Simulation summary

HSE06+D3 gives inverse Heusler Fe2CoSi (space group F-43m) a net spin moment of 1.52 Bohr magnetons per atom. In experiments on it, the saturation moment per atom is 1.248 μB (inverse Heusler Xa (Hg2CuTi type)).